DFT results

## beta-Si3N4 (space group P63/m), C on N's site next to a vacancy of N, charge +1, spin 1/2, on the N site with 3 Si at a mean 1.74 Å and the N site with 3 Si at a mean 1.74 Å, about C1 symmetry, nucleus: N with 3 Si at 1.73 to 1.75 Å, 3.09 Å from the atom with the most spin
HSE06 results
remark: this charge is never the stable one
isotropic part of the nitrogen-14 hyperfine tensor: 3.02 MHz
¹⁴N anisotropic hyperfine constant b (A∥ = a + 2b): 1.43 MHz
¹⁴N quadrupole coupling constant e²qQ/h: -2.14 MHz
EFG asymmetry parameter η: 0.06
spin density integrated over the atom's Voronoi cell: 0.026 electrons
PAW-sphere s spin population of the atom: 0.001 electrons

## hydroxylated α-cristobalite SiO$_2$(101) (single silanols, 4.9 OH/nm²), O atom (in C9H17HfN2O3; bonded to C and O) of the adsorbed product of the step O-Hf(C5H5)(NMe2)2* + O3 → O-Hf(NMe2)2(C5H5O3)* (earlier: HfCp(NMe2)3 binds at O-H and loses NMe2 as HNMe2), adsorbate coverage of 0.61 per nm²
r2SCAN ΔSCF on r2SCAN+rVV10 geometries results
remark: its lab check passed, but had no case like this; the product may have lower forms; less sure, as electrons probably drifted into a level that the hole pulls down
O 1s binding energy (referenced to the vacuum level of the adsorbate-free surface, calibrated to one measured line): 538.87 eV
O 1s relative binding energy (substrate line set to zero): 0.90 eV
final-state (screening) contribution to the O 1s binding energy shift from the substrate line: -0.61 eV

## bare (0001)-oriented ruthenium surface, N atom (in C6H18HfN3; bonded to 2 C and Hf) of the adsorbed product of the step Hf(NMe2)4 → Hf(NMe2)3* + NMe2*, adsorbate coverage of 0.99 per nm²
r2SCAN ΔSCF on r2SCAN+rVV10 geometries results
remark: its lab check passed, but had no case like this; the product may have lower forms; the hole is probably overscreened in this small cell
N 1s core-level binding energy relative to E$_F$ (calibrated against one experimental peak): 398.04 eV

## amorphous InGaZnO4, O atom (neighbours Ga at 1.89 Å (which has 5 O), Zn at 1.99 Å (4 O), Zn at 2.06 Å (4 O), Ga at 2.10 Å (5 O); 2.58 Å from the defect) at an O vacancy holding two H (charge +1; as two H on metals; the missing O was bonded to 2 In, 1 Ga and 1 Zn; nearest metals Ga at 2.1 Å, In at 2.2 Å, Zn at 2.3 Å, In at 2.5 Å and Zn at 3.2 Å)
r²SCAN results
remark: a learned potential made the glass; the structure isn't a minimum in HSE06; this form is never the stable one in HSE06
oxygen-17 isotropic hyperfine coupling (HFC): -27.0 MHz
principal ¹⁷O hyperfine coupling constant of smallest magnitude: -11.9 MHz
principal ¹⁷O hyperfine coupling constant of intermediate magnitude: -12.0 MHz
largest-magnitude principal value of the ¹⁷O hyperfine tensor: -56.9 MHz

## monoclinic hafnium oxide, C$_{O}$ center, charge -2, on the O site with 4 Hf at 2.14 to 2.25 Å, atom: O with 3 Hf at 1.99 to 2.17 Å, 2.6 Å from the defect
PBEsol ΔSCF on r2SCAN geometries results
remark: such values missed their lab check
O 1s XPS chemical shift vs. the equivalent site in the defect-free crystal: -0.72 eV
ΔE$_B$(O 1s) relative to the perfect-crystal O site average: -0.96 eV

## bare (111)-oriented rhodium surface, O atom (bonded to 3 Rh of the surface) of adsorbed atomic O, adsorbate coverage of 1.01 per nm²
PBEsol ΔSCF on r2SCAN+rVV10 geometries results
O 1s core-level binding energy relative to E$_F$ (calibrated against one experimental peak): 530.19 eV

## (001)Si/SiO$_2$ structure (model no. 2), added F atom (bonded to 1 Si at 1.61 Å; 0.2 Å into the amorphous SiO2 from the interface) at a regular Si-Si bond with added 2 F (charge 0; 1.1 Å into the Si from the interface) in a stack
HSE06 results
remark: one small model of the interface
net charge on F from ground-state IAO population analysis: -0.55 e

## amorphous In-Zn mixed oxide with a molar In-to-Zn ratio of 1:3, O atom (neighbours Zn at 1.97 Å (which has 4 O), Zn at 1.99 Å (4 O), Zn at 2.01 Å (5 O), Zn at 2.02 Å (4 O)), quenched sample no. 3, free of defects, convolved with a 1 eV broadening function, energies calibrated on the observed peak of ZnO
LAK with a full core hole on r2SCAN geometries results
remark: such values missed their lab check; a learned potential made the glass
oxygen K-edge XAS onset (0.25 Mb cross-section threshold): 531.42 eV
E$_{centroid}$ (O K-edge XAS, 528–548 eV): 538.71 eV
position of the 1st of 4 absorption peaks at the O K edge: 532.9 eV
O K-edge NEXAFS peak energy (2nd peak out of 4): 537.4 eV
O K-edge XANES peak position (peak 3 of 4): 543.1 eV
O K-edge XAS peak position (4th of 4 peaks): 547.1 eV

## CaNi2Ge2 (space group I4/mmm)
HSE06 results
remark: not checked against measurements; this method has a lower state, which isn't used
total Fermi surface area, summed over both spins: 31.6 Å⁻²
Fermi velocity averaged over the Fermi surface: 7.47 ×10⁵ m/s
Fermi-level DOS per atom: 0.446 states/(eV atom)

## Al3Zr (space group I4/mmm), jump of one host Zr atom into a neighboring Zr vacancy, 4.09 Å jump with fractional vector 0, 0, -0.24, D023 structure
LAK + a wind-force scattering model results
remark: the same calculation in r2SCAN missed its lab check; may depend on the cell's size; the crystal distorts easily, so it may depend on the cell; another atom leaves its site on the way; its sign is often wrong in transition metals
electron-wind coefficient K = Z*$_{wind}$ ρ for current along the jump (negative for a push along the electron flow): -312 μΩ·cm

## reaction SiH$_3$(NH$_2$)(g) + e⁻ → SiH$_2$(NH$_2$)(g) + H⁻(g)
B2GP-PLYP-D3(BJ)//ωB97X-D3(BJ) results
remark: not checked against measurements
0 K thermochemical limit for the reaction: 3.25 eV

## amorphous Al2O3 with 7.2 OH per nm², surface O atom (bonded to 3 Al; accepting an H bond from O; 2.9 Å below the adsorbate-free surface's top heavy atom) beside intact adsorbed Si2Cl6, coverage 0.90 per nm²
r2SCAN on r2SCAN+rVV10 geometries results
remark: one small patch, and a learned potential made the glass; the surface is metastable, as it has a lower form; a bond of the surface opens
initial-state Bader charge of O (no core hole): -1.64 e
Bader charge on O in the core-hole state, including the charge of the hole: -0.94 e

## wet-etch step in which aqueous HF$_2$⁻ breaks the Si-O bond of SiH$_3$-OSiH$_3$ (a cluster representing HSQ), extra explicit waters: 3, etchant: 1 M, mechanism: associative
DLPNO-CCSD(T)/CBS//B3LYP-D4 plus ωB97M-V/SMD solvation results
remark: this method missed its lab check
Gibbs energy of activation at 25 °C taken as the largest increase from the reactants or any preceding minimum: 69.9 kJ/mol
per-bond log10 TST rate (rate in s⁻¹) for 1 M etchant at T = 25 °C: 0.5

## Ni-substituting Al at the [001] symmetric tilt Σ5 (210) grain boundary in CsCl-type NiAl, antisite on the Ni sublattice, 0.3 Å from the boundary plane, areal density 1/0.73 nm⁻²
r²SCAN results
remark: not checked against measurements
bulk-to-segregation-site energy difference for the solute, substitutional in bulk NiAl as reference (negative = exothermic segregation): -1.10 eV

## hydroxylated m-ZrO$_2$($\bar{1}$11) slab carrying 4.5 bridging OH per nm², reaction O-H* + Ru(PhEt)(Et-chd) → O-Ru(PhEt)(Et-chd·H)* (Ru(PhEt)(Et-chd) = (1-ethyl-1,4-cyclohexadiene)(ethylbenzene)ruthenium), 1.33 nm² surface unit cell
ωB97M-V//r2SCAN+rVV10 results
remark: r2SCAN+rVV10 missed its lab check on barriers; a lower path may exist
E$_{TS}$ − E$_{IS}$, with the adsorbed state as initial state (IS): 1.45 eV
apparent activation energy relative to the separated reactants: 0.21 eV

## the aqueous cleavage of the Ge-O bond of Ge(OH)3-OGe(OH)3 (a cluster model of GeO2) by HO2⁻ (keeping its O-O bond), 3 further explicit waters, etchant at 1 mol/L, associative path
r2SCAN-D4/SMD//B3LYP-D4 results
remark: this method missed its lab check
Gibbs energy of activation at 25 °C taken as the largest increase from the reactants or any preceding minimum: 38.0 kJ/mol
per-bond log10 TST rate (rate in s⁻¹) for 1 M etchant at T = 25 °C: 6.1

## CH$_3$CH* → CH$_3$C* + H* on the Al-terminated θ-CuAl$_2$(001) surface
harmonic transition-state theory on RPBE//rev-vdW-DF2 results
remark: the surface itself rearranges
decadic logarithm of the forward rate coefficient in s⁻¹ at 200 °C: 0.7
decadic logarithm of the forward rate coefficient in s⁻¹ at 300 °C: 3.0
decadic logarithm of the forward rate coefficient in s⁻¹ at 400 °C: 4.6
log10 k$_b$ (s⁻¹ per site, unit coverages) at 300 °C: 4.8

## Zr$_2$Al$_3$ (space group Fdd2)
RPBE//rev-vdW-DF2 results
formation energy: -0.52 eV/atom
experiment: formation enthalpy = -298 kJ/mol, or -0.6177 eV/atom (orthorhombic Al3Zr2 type (oF40), 298 K, solution calorimetry in liquid Al)

## H-covered Si(001)-2×1 with rebonded SB steps, reaction SiCl2(g) + H* → SiHCl2* (insertion in a surface bond) at a surface Si atom that is rebonded to a step, 4.73 nm² cell
r2SCAN+rVV10 results
remark: not checked against measurements
E$_{ads}$ before reaction (negative = bound): -0.71 eV
reaction energy relative to the separated reactants: -2.08 eV

## reaction Mo((CH3)3CN)2(N(CH3)2)2* → Mo((CH3)3CN)2(N(CH3)2)* + N(CH3)2* on Mo(321)
rev-vdW-DF2 results
d$_{TS}$(Mo-N), breaking bond: 2.86 Å
rigid-slab imaginary frequency at the first-order saddle point, given as a positive number: 32 cm^-1
total net Bader charge of the adsorbed species in the TS geometry: -2.07 e
zero-point energy correction to the forward activation energy: -0.03 eV

## amorphous In-Ga-Zn-O (In:Ga:Zn = 2:1:1), O atom (bonded to 2 In, 1 Ga and 1 Zn; 3.50 Å from the defect) at an O vacancy holding two H (charge +2; as one H on metal and a hydroxyl; the missing O was bonded to 1 In, 1 Ga and 1 Zn; nearest metals Ga at 1.8 Å, Zn at 2.1 Å, In at 2.1 Å, Ga at 3.0 Å and Zn at 3.6 Å)
r²SCAN results
remark: such values missed their lab check; a learned potential made the glass; includes a lasting rearrangement of the glass
¹⁷O quadrupolar coupling constant C_Q: 2.58 MHz
EFG asymmetry parameter η: 0.65

## Co (0001), bare, HfCl4 adsorbed on a full inhibitor layer of 3-hexyne (bound by hexyne → C6H9* + ½ H2; 3.4 per nm²), 1.47 nm² surface unit cell
transition-state theory on r2SCAN+rVV10 results
remark: not checked against measurements; with estimated vibrations
lg(k$_{des}$/s⁻¹), molecular desorption, T = 150 °C: 12.8

## β-gallium oxide, Sn$_{i}$ center, ground-state configuration along the migration path
HSE06 results
remark: a rival form or path lies close; not checked against measurements
relaxation volume for q = +2, E$_F$ at the VBM: 25.3 Å^3
relaxation volume in charge state +2 with the Fermi level at the conduction band minimum: 40.1 Å^3

## [Hg(NH$_3$)$_3$(H$_2$O)$_2$]²⁺(aq), triangular bipyramid, multiplicity 1
ωB97M-V/SMD//B3LYP-D4 with no outer waters results
IAO charge on Hg: 1.42 e
average IAO charge per NH3 ligand: 0.18 e
mean q$_{IAO}$ per H₂O ligand: 0.03 e
highest IAO charge on any H atom: 0.421 e

## CHNH/RuSi(110) (CsCl-type, Ru/Si-terminated)
rev-vdW-DF2 results
Bader charge on the adsorbate (net): -0.30 e
work function change upon adsorption at one adsorbate per 0.97 nm²: -0.68 eV
upper end of the adsorbate's harmonic vibrational spectrum: 3354 cm^-1

## a 2-atom Zn cluster on bare TiN(111), ending in Ti, unreacted with the surface
r2SCAN+rVV10 results
remark: this method missed its lab check; the program warned about an electronic state; the slab's magnetism may be an artefact
energy of the heaped or upright form less the flat-lying form: 1.41 eV

## AuTe₂I (space group Pmma, #51), crystal structure from r²SCAN, cell edges b, c, a in order of increasing length
r2SCAN+SOC results
remark: without dispersion, so weakly bound layers or chains may lie too far apart; its Fermi surface is small, so slight doping could change this greatly
Fermi velocity averaged over the Fermi surface: 3.94 ×10⁵ m/s

## Ni2B (space group I4/mcm)
HSE06 results
remark: not checked against measurements; this method has a lower state, which isn't used
total Fermi surface area, summed over both spins: 39.5 Å⁻²
Fermi velocity averaged over the Fermi surface: 5.88 ×10⁵ m/s
Fermi-level DOS per atom: 0.385 states/(eV atom)

## overall reaction MoCl$_4$ (g) + 6SiH$_2$I$_2$ (g) → MoSi$_2$ (s) + SiCl$_4$ (g) + 3SiI$_4$ (g) + 6H$_2$ (g)
rev-vdW-DF2 results
remark: this method missed its lab check, putting depositions too far uphill
electronic reaction energy ΔE$_r$: -4.48 eV
Gibbs free energy change at 200 °C for gaseous reactants and products each at 1 bar: -5.28 eV
Gibbs free energy change at 300 °C for gaseous reactants and products each at 1 bar: -5.41 eV
Gibbs free energy change at 400 °C for gaseous reactants and products each at 1 bar: -5.56 eV

## the reaction CH4* → CH3* + H* on Si-terminated MnP-type RhSi(011) (axes b < a < c)
r2SCAN+rVV10//rev-vdW-DF2 results
remark: the same calculation in rev-vdW-DF2 missed its lab check
activation energy (E$_a$) relative to the adsorbed reactant state: 1.13 eV
transition-state energy relative to the gas-phase reactant: 0.95 eV

## neutral aqueous hydrolysis of Ge(GeH$_3$)(SiH$_3$)(OH)–SiH$_3$ (a cluster mimicking SiGe) at the Ge–Si bond, direct reaction in pure water with 3 more waters included explicitly, no intermediate adduct
r2SCAN-D4/SMD//B3LYP-D4 results
remark: this method missed its lab check; ωB97M-V's barriers for Ge and SiGe are far above those from measured etch rates
Gibbs energy of activation at 25 °C taken as the largest increase from the reactants or any preceding minimum: 161.8 kJ/mol
log10(k$_{Eyring}$/s⁻¹) per bond at 25 °C in pure water: -15.6